Computed values

| formula | symmetry | case | experiment | theory | remark | result |
|---|---|---|---|---|---|---|
| tetragonal ordered Ba₀.₅Sr₀.₅TiO₃ | P4/mmm, No. 123 | under biaxial strain of +1.5% in the (001) plane | - | DFT-r2SCAN | doubtful | orientationally averaged effective hole mass (harmonic average) 1.144 m_e |
| t-SnBaF₄ | - | uniaxial [110] strain of +1% | - | HSE06@PBE | - | computed band gap 4.36 eV |
| monoclinic Nb₅Hf₂N₇ | C2/m, No. 12 | - | - | DFT-PBE | - | density of states N(E) averaged over approximately EF ± 0.4 eV 0.396 states/eV per atom |
| orthorhombic Al₂InN₃ | Cmc2₁, No. 36 | - | - | DFT (LDA) | - | computed band gap 2.41 eV |
| delta′-NbN | P63/mmc | +2% uniaxial strain along [0001] | unstrained NbN (P63/mmc): volume 10.55 Å³/atom (diffraction) | MACE-MPA-0 (machine-learned potential) | - | mean atomic volume 10.9 Å³ per atom |
| orthorhombic Cu₃Co₅ | Fmm2, No. 42 | - | - | SevenNet-0 (machine-learned potential) | - | formation energy 0.13 eV/atom |
| rhombohedral ScY₃O₆ | R3, No. 146 | - | - | SevenNet-l3i5 (machine-learned potential) | - | mean atomic volume 14.1 Å³ per atom |
| cubic Al₄PN₃ | P-43m, No. 215 | - | - | MACE-MPA-0 (machine-learned potential) | - | mean atomic volume 12.6 Å³ per atom |
| hexagonal Sn₃La₅ | P6₃/mcm, No. 193 | - | - | MACE-MPA-0 (machine-learned potential) | - | mean atomic volume 33.9 Å³ per atom |
| monoclinic Ti₃Se₄ | C2/m, No. 12 | - | - | DFT-r2SCAN | - | total magnetic moment per atom 0.52 μ_B/atom |
| Sn4S5Se3 | R3m | -0.8% biaxial strain in the (0001) plane | unstrained SnS1.25Se0.75 (alloy, P-3m1): optical gap 1.71 eV (300 K, piezoreflectance) | DFT (LDA) | - | computed band gap 0.27 eV |
| monoclinic TiSi₂O₆ | C2, No. 5 | under biaxial strain of -0.8% in the (001) plane | - | rigid-ion Morse (force field) | - | E_strained − E_unstrained 0.385 meV/atom; half-trace of the in-plane stress tensor (compression negative) -0.554 GPa |
| RbF | F-43m | - | RbF (rock salt, Fm-3m): band gap 10.3 eV (mostly low-temperature values) | PBE0 | - | computed min. direct gap 7.561 eV |
| orthorhombic In₂B₃N₅ | Fmm2, No. 42 | - | - | rev-vdW-DF2 | doubtful | orientationally averaged effective hole mass (harmonic average) 1.070 m_e |
| trigonal GeBi₃SbTe₇ | P3m1, No. 156 | - | - | optB88-vdW | - | computed band gap 0.38 eV |
| trigonal S | P3₁21, No. 152 | - | - | PBE+D3 | - | computed min. direct gap 2.264 eV |